{"compound": "Ru-Ga-Sn compound Ru6GaSn", "space_group": "P-6m2", "method": "GGA-PBEsol", "crystal density [g/cm^3]": 11.58, "mean NN distance [angstrom]": 2.681, "unit-cell edge length a [angstrom]": 5.493, "c-axis length [angstrom]": 4.362, "⟨dNN⟩ (Ru site, 12-fold coordination) [angstrom]": 2.722}
{"compound": "Ru-Fe compound RuFe", "space_group": "Cmmm", "method": "SevenNet-l3i5 (machine-learned potential)", "G_VRH [GPa]": 80.35, "Young's modulus E in the Hill approximation [GPa]": 220.9}
{"compound": "cubic PbRbI3", "space_group": "Pm-3m", "method": "DFT-LDA", "V/N [A^3/atom]": 46}
{"compound": "Ga4Se3S", "space_group": "P3m1", "system": "uniaxial [1-100] strain of +2%, laterally clamped", "method": "PBEsol+D3(BJ)", "hole conductivity effective mass (directional harmonic mean) [mₑ]": 0.215}
{"compound": "SiO2", "space_group": "P2_13", "method": "BKS (force field)", "V/N [A^3/atom]": 14, "measured": "volume = 15.29 Å³/atom (diffraction)"}
{"compound": "LaScO3 (lanthanum scandium oxide)", "space_group": "P3m1", "method": "r²SCAN", "average electron effective mass [mₑ]": 1.02}
{"compound": "AlGa6P3As4", "space_group": "R3m", "system": "[11-20] axis strained uniaxially by -3%", "method": "r²SCAN", "hole conductivity effective mass (directional harmonic mean) [mₑ]": 0.210}
{"compound": "CdFeO2 (cadmium iron oxide)", "space_group": "P4/mmm", "system": "at a pressure of 3 GPa", "method": "GGA-PBEsol", "magnetic moment [μB/atom]": 0.8}
{"compound": "Au-Ag-Sn compound Au2AgSn", "space_group": "P-6m2", "system": "under biaxial strain of -2% in the (0001) plane", "method": "DFT-LDA", "calculated Eg [eV]": 0.0}
{"compound": "Pb-Bi compound PbBi5", "space_group": "P-62m", "system": "at a pressure of 6 GPa", "method": "GGA-PBEsol", "V/N [A^3/atom]": 28}
{"compound": "Ru-Ni-Co compound RuNiCo2", "space_group": "P4/mmm", "method": "revPBE", "DOS within ~0.2 eV of EF [states/eV per atom]": 1.324, "average band velocity magnitude at EF [10⁵ m/s]": 2.759, "spin polarisation in the vicinity of the Fermi level [%]": 8.35, "largest on-site spin moment [Bohr magnetons]": 1.350}
{"compound": "Cd2Zn3Te5 (cadmium zinc telluride)", "space_group": "R3m", "method": "DFT-LDA", "E_f [eV per atom]": -0.4}
{"compound": "HfMoN2 (hafnium molybdenum nitride)", "space_group": "P-6m2", "method": "PET-MAD-S 1.6 (machine-learned potential)", "remark": "without LO-TO splitting", "highest Γ-point phonon frequency [cm^-1]": 514}
{"compound": "Cu3PSb", "space_group": "Pmm2", "method": "GGA-PBEsol", "E_f [eV per atom]": 0.1}
{"compound": "SnS2 (tin sulfide)", "space_group": "P4_2/mnm", "method": "GGA-PBE", "remark": "without LO-TO splitting", "highest Γ-point phonon frequency [cm^-1]": 338, "measured": "SnS2 (P-3m1): highest zone-centre phonon = 339 cm⁻¹ (single crystal, room-temperature far-infrared reflectivity)"}
{"compound": "Ti-Co-Ga compound TiCoGa5", "space_group": "P4/mmm", "system": "[001] axis strained uniaxially by +2%", "method": "GGA-PBE", "unit-cell edge length a [angstrom]": 4.054, "c-axis length [angstrom]": 6.634, "crystal density [g/cm^3]": 6.935, "mean NN distance [angstrom]": 2.546, "shortest Ga–X distance (X in the first shell) [angstrom]": 2.432, "longest Ga bond length in the first coordination shell [angstrom]": 2.867}
{"compound": "MoSiC2", "space_group": "R3m", "method": "GGA-PBEsol", "E_f [eV per atom]": 0.3}
{"compound": "ZrO2 (zirconium oxide)", "space_group": "P4_2/nmc", "system": "under biaxial strain of +1.5% in the (001) plane", "method": "GGA-PBE", "strain energy Es [meV atom⁻¹]": 7.945, "mean in-plane stress σ∥ (positive = tensile) [GPa]": 7.521}
{"compound": "V3Ge (vanadium germanide)", "space_group": "Pm-3m", "system": "lattice fixed to that of Nb3Ge", "method": "GGA-PBEsol", "remark": "doubtful", "average band velocity magnitude at EF [10⁵ m/s]": 1.589}
{"compound": "Cs2SnGeI6", "space_group": "P4/m", "system": "-1% uniaxial strain along [001]", "method": "GGA-PBE", "longitudinal stress in uniaxial tension (+) or compression (−) [GPa]": -0.312}
{"compound": "Mn2Sb (manganese antimonide)", "space_group": "P4/nmm", "system": "↑↓↑↓ spin stacking of (100) planes", "method": "GGA-PBEsol", "crystal density [g/cm^3]": 8.643, "mean NN distance [angstrom]": 2.481, "measured": "Mn2Sb (P4/nmm): density = 7 g/cm³"}
{"compound": "ScBN2", "space_group": "Amm2", "method": "SevenNet-0 (machine-learned potential)", "V/N [A^3/atom]": 10}
{"compound": "MgZn4O5 (magnesium zinc oxide)", "space_group": "R3m", "system": "biaxially strained by +3% in the (0001) plane, cell otherwise fixed", "method": "MACE-MPA-0 (machine-learned potential)", "strain energy Es [meV atom⁻¹]": 19.09, "mean in-plane stress σ∥ (positive = tensile) [GPa]": 7.649}
{"compound": "Cu5Cl3Br2", "space_group": "Immm", "method": "GFN1-xTB (tight binding)", "incompressibility [GPa]": 77}